SCAN+rVV10 predicts that the Br_S defect (site 1 of 2) in La₄PtSeS₂ (P2/m) (1 out of 8) (remark: doubtful: it includes the strain energy of another functional's geometry) has a substitution energy of 1.50 eV.

PET-OMAD-S (machine-learned potential) predicts that Zn₂Sn₂PBiSb₂ (C2) has a transverse speed of sound in a polycrystal of 1.876 km/s and an elastic Debye temperature of 203.0 K.

hybrid DFT (HSE06) gives the BaAgP (112̄0) surface (P6₃/mmc) (t_film = 11.1 Å) a computed band gap of 0.81 eV.

AM05 gives Cs₂AsP₂ (C2/m) a computed band gap of 0.67 eV.

HSE06+D3 predicts that a 2D form of Hf₃TiSe₈ (R3̄m) (1 layer thick) has an electron affinity of 5.04 eV.

As measured, CsH2PO4 (P21/m) has a volume of 14.67 Å³/atom (diffraction). DFT-PBEsol predicts that CsH₂PO₄ (cesium dihydrogen phosphate) (Fdd2) has a volume of 14.4 Å³/atom.

DFT-PBEsol predicts that the YMoN₃ (010) surface (Ama2) (t_film = 14.4 Å) has a surface energy of 0.98 J/m2.

HISS predicts that the (110) surface of TaMnCo2 (Fm-3m) (8.3 Å film) (remark: doubtful: it includes the strain energy of another functional's geometry) has a surface energy of 2.48 J/m2.

DFT (r2SCAN) predicts that Nb₄Cr₄Sn (Imm2) (remark: doubtful: the reference from which the result counts may be unsound) has a formation energy of 0.23 eV/atom.

DFT (r2SCAN) predicts that the Y₂Fe₂CSn₂ (010) surface (C2/m) (t_film = 4.1 Å) has a surface energy of 1.52 J/m2.

r2SCAN+rVV10 gives the Bi_Li defect in LiLa₂FeO₆ (R3̄) (1 out of 4) (remark: not the ground state) a net spin moment of the cell of 16 μB and a largest spin moment on one atom of 3.248 μB.

hybrid DFT (HSE06) gives F substituting for H (1-fold site) in Ca4Rh3H12 (Im-3m) (1 in 24) (remark: doubtful) a density of states within about 0.4 eV of the Fermi level of 0.109 states/eV per atom.

DFT (LDA) predicts that the La₂YNi (001) surface (Pnma) (t_film = 9.4 Å) (remark: doubtful: it includes the strain energy of another functional's geometry) has a surface energy of 1.01 J/m2.

PET-MAD-S 1.6+D3(BJ) (machine-learned potential) gives MgSb2F8 (C2/m) (remark: without LO-TO splitting) a highest zone-center phonon frequency of 543 cm-1.

PET-OMAD-S (machine-learned potential) predicts that the (10-10) surface of AuBi2Sb (R-3m) (6.2 Å film) has a surface energy of 0.46 J/m2.

DFT (r2SCAN) predicts that the V_Y (q = 0) defect in SrYAgSe₃ (P2₁/m) (24-atom simulation cell, with respect to the elemental phases) has a formation energy of 8.31 eV.

r2SCAN+D3(BJ) predicts that the V_Te (q = 0) defect (site 1 of 5) in Bi₃SbSTe₅ (Cm) (30-atom simulation cell, with respect to the elemental phases) has a formation energy of 1.75 eV.

HISS+SOC gives the (010) surface of Sn2Ge3Se4Te (Cm) (4.1 Å film) a computed smallest direct gap of 1.657 eV.

DFT (r2SCAN) predicts that the V_Zn (q = 0) defect (5-fold site) in Sr₂Pd₄Zn₃Al (P4̄m2) (supercell size: 30 atoms) has a mean outward shift of the defect site's first shell of neighbours of -0.034 Å and a largest shift of a host atom of 0.372 Å.

DFT-PBEsol gives the Hᵢ (q = 0) defect in CsRb₂BiF₆ (R3) (supercell size: 40 atoms) (remark: doubtful) a net spin moment of the cell of 1 μB.

vdW-DF-cx predicts that the Ti_Sr defect in SrWO₄ (strontium tungstate) (C2/c) (1 out of 4) has a net spin moment of the cell of 2 μB and a largest spin moment on one atom of 1.198 μB.

SevenNet-0 (machine-learned potential) predicts that Ba₂Sr₂P₂O (I4/mmm) has a formation energy of -1.59 eV/atom.

hybrid DFT (HSE06) predicts that a neutral Pd-on-Sn antisite in Pd4Sn (Fdd2) (30-atom cell) has a density of states within about 0.4 eV of the Fermi level of 0.420 states/eV per atom.

HISS gives the V_Cu (q = 0) defect in PdCuZnAl (P4mm) (supercell size: 32 atoms) a density of states within about 0.4 eV of the Fermi level of 0.218 states/eV per atom.

DFT (LDA) predicts that the Cl_Se defect (site 2 of 3) in Rb₂Sb₂SSe₃ (P1) (1 out of 12) (remark: doubtful: it includes the strain energy of another functional's geometry) has a substitution energy of -0.86 eV.

DFT (r2SCAN) gives the Ti₂WNi (110) surface (P4/mmm) (t_film = 10.9 Å) a mean distance to the nearest neighbour of 2.580 Å, a distance between the film's outermost nuclei of 8.724 Å and a shortest distance between two atoms of 2.477 Å.

r2SCAN+rVV10 predicts that the NaCoF₃ (100) surface (Pnma) (t_film = 11.2 Å) (remark: not the ground state) has a largest spin moment on one atom of 2.697 μB.

DFT (r2SCAN) predicts that YTe₂ (P4/nmm) has a formation energy of -1.36 eV/atom.

PET-OMat-S (machine-learned potential) predicts that the Zn_Sn (q = 0) defect (site 3 of 3) in Sr₂Cu₃ZnSn₄ (P4̄m2) (30-atom simulation cell, with respect to the elemental phases) has a formation energy of 0.61 eV.

r2SCAN+D3(BJ) predicts that the FrRuF₆ (112̄0) surface (R3̄m) (t_film = 4.1 Å) has a surface energy of 0.14 J/m2.

DFT-PBEsol predicts that Ca₂Cu₂Sn (C2/c) has a volume of 21.3 Å³/atom.

MGGAC predicts that a neutral Ge vacancy (site 3 of 4) in Sn7Ge4Si (P3m1) (36-atom cell) has a density of states within about 0.4 eV of the Fermi level of 0.178 states/eV per atom.